rVV10 gives a sheet of PbSnO2 (Pmm2) (1 layer) a mean distance to the nearest neighbour of 2.253 Å, a height between the outermost atoms of 2.453 Å, a lattice constant a of 4.109 Å and a lattice constant b of 11.33 Å.

LAK predicts that monoclinic hafnium oxide(010) surface (P2$_{1}$/c, #14) (slab thickness = 5.2 Å) has an electron affinity of 1.98 eV. When HfO2 (phase not stated) is measured, the electron affinity is 2.7 eV.

PBEsol predicts that the (010) facet of TiAs$_{2}$ (titanium diarsenide) (Pnnm, #58) (slab thickness = 9.8 Å) has a density of states within about 0.2 eV of the Fermi level of 0.698 states/eV per atom.

PBE0@PBE gives the (110) facet of LiZnP (lithium zinc phosphide) (F-43m, #216) (slab thickness = 10.2 Å) a calculated smallest direct gap of 2.791 eV.

PBE+D3(BJ) gives a two-dimensional crystal of HfSTe (P6$_{3}$mc, #186) (3 ML) a density of states within about 0.2 eV of the Fermi level of 0.299 states/eV per atom.

r2SCAN predicts that ZrN (P63/mmc) (remark: doubtful) has a mean Fermi velocity of 5.990 10⁵ m/s.

PBE+D3(BJ) gives a sheet of WSSe (R3m) (1 layer) (remark: doubtful) an electron affinity of 3.23 eV.

PBEsol predicts that rock-salt scandium monoselenide(001) surface (slab thickness = 21.6 Å) has a density of states within about 0.2 eV of the Fermi level of 0.567 states/eV per atom.

WC gives a (100)-oriented film of CuNi (film thickness ~8 Å, {111}-oriented with respect to the parent cubic axes, Ag in place of the outermost Cu) (remark: doubtful) a density of states within about 0.2 eV of the Fermi level of 1.100 states/eV per atom and a largest spin moment on one atom of 0.369 μB.

PBE predicts that a (11-20)-oriented film of AuPd (thickness ~8 Å, Cu replacing the outermost Au atoms) has a work function of 4.58 eV.

PBEsol predicts that the neutral Ge self-interstitial in ordered Sn$_{0.125}$Si$_{0.375}$Ge$_{0.5}$ (I-42m, #121) (supercell size: 32 atoms) has a calculated gap between filled and empty levels of 0.000 eV.

HSE06@PBE gives the (010) facet of cerussite (lead carbonate) (slab thickness = 7.9 Å) a calculated band gap of 5.26 eV. In experiments on bulk PbCO3 (Pnma), the band gap is 4.4 eV.

rev-vdW-DF2 predicts that 3R-NbS2 (R3m) has a lattice constant a of 3.322 Å, a lattice constant c of 18.06 Å, a density of 4.532 g/cm³, a mean distance to the nearest neighbour of 2.476 Å and a mean spacing of the layers of 6.019 Å. Experiment gives NbS2 (R3m) a = 3.335, c = 17.86 Å (rhombohedral layered (3R type), ceramic, powder XRD) and a density of 4.4 g/cm³ (rhombohedral, 298 K).

LDA gives C$_{3}$Hf$_{4}$N(11-20) surface (R-3m, #166) (slab thickness = 8.2 Å) a work function of 3.88 eV.

r2SCAN+rVV10 predicts that Cu$_{4}$Ni(001) surface (C2/m, #12) (slab thickness = 5.4 Å) has a work function of 4.53 eV.

PBEsol predicts that Rb at the K position (14-fold site) in glaserite-type K$_{1.5}$Na$_{0.5}$CrO$_{4}$ (1 of 6 replaced) (remark: doubtful: it includes the strain energy of another functional's geometry) has a substitution energy of 0.01 eV.

PET-OMAD-S (machine-learned potential) predicts that the (101) surface of TlSe (I4/mcm) (5.2 Å film) has a surface energy of 0.25 J/m².

SevenNet-0 (machine-learned potential) gives a neutral Zr-on-Hf antisite defect in a sheet of Hf$_{2}$S$_{4}$Te$_{2}$Zr (36-atom cell, chemical potentials of the pure elements) a formation energy of 0.10 eV.

PBEsol gives Sb at the Zr position in ordered SrZr$_{0.5}$Ti$_{0.5}$O$_{3}$ (I4/m, #87) (1 of 4 replaced) (remark: doubtful) a mean distance from the doped site to its 6 nearest neighbours of 2.013 Å.

PBE+D3(BJ) predicts that the (11-20) surface of 15R-ZnS (R3m) (7.7 Å film) has an ionization energy of 6.07 eV. Experimentally, ZnS (phase not stated) has an ionisation energy of 7.6 eV.

PBE gives rosiaite-type calcium metaantimonate(11-20) surface (slab thickness = 5.3 Å) an ionization energy of 6.88 eV.

PBE predicts that a (11-20)-oriented film of Cd$_{2}$ClP (thickness t ≈ 9 Å (ordered-cell indices), Bi substitution at the outermost P sites) has an electron affinity of 3.98 eV.

r2SCAN gives ordered HfS$_{0.5}$Se$_{1.5}$ (C2/m, #12) a hole mass (harmonic mean over directions) of 0.337 m_e.

PBE predicts that Cl at the O position (next to 1 Fe and 3 In) in FeIn$_{2}$MnO$_{6}$ (P-6m2, #187) (4.17% Cl substitution) (remark: not the ground state; doubtful) has a density of states within about 0.4 eV of the Fermi level of 0.214 states/eV per atom and a spin polarisation near the Fermi level of -54.70 %.